DFT results

At the DFT (PBE) level, ErCr4Al8 [I4/mmm, #139] (remark: 4f levels left out) shows a calculated gap between occupied and unoccupied bands at the sampled k-points (may overestimate the band gap, reported as 0 below 0.1 eV) of 0.00 eV.
At the DFT (PBE) level, AgAl3 [P4/mmm, #123] (biaxial ε∥ = -2%, (001) plane) shows a (001) out-of-plane strain of 1.149 %.
According to HSE06@PBE, Ga5AlP4As2 [Cm, #8] has a calculated energy gap of 2.11 eV.
At the DFT (LDA) level, cuprite (Cu2O) shows a volume of 12.2 Å³/atom. Experiment gives Cu2O (Pn-3m) a volume of 12.97 Å³/atom (diffraction).
At the DFT (PBE) level, NbTi2O6 [P-3m1, #164] (remark: doubtful: the average over energy may be far from the value at the Fermi level itself, and can even change the other way) shows a N(E) within ~0.2 eV of EF of 0.589 states/eV per atom.
According to RPBE, SrPbRu2O6 [I-42m, #121] (biaxial ε∥ = +2%, (110) plane) has a N(E) within ~0.2 eV of EF of 0.496 states/eV per atom, a spin polarisation near the Fermi level of -30.57 % and a largest on-site spin moment of 1.205 Bohr magnetons.
At the DFT (PBE) level, Mg5S2Se2Te [R3m, #160] shows a volume of 26.6 Å³/atom.
According to DFT (PBE), In2Ga3AlN6 [P3m1, #156] (biaxial ε∥ = +1.6%, (11-20) plane) (remark: doubtful: the gap is so narrow that the bands may be inverted) has an electron effective mass m* of 0.08 m_e.